Q: What does GGA-PBEsol give for A15 SnTa3 (-1% (110) biaxial strain)?
A: The cell volume per atom is 18.1 Å3/atom.
Experiment gives unstrained SnTa3 (Pm-3n) a volume of 18.36 Å³/atom (diffraction).

Q: What does GGA-PBEsol give for tetragonal WIr2Co intermetallic (No. 139)?
A: The cell volume per atom is 13.5 Å3/atom.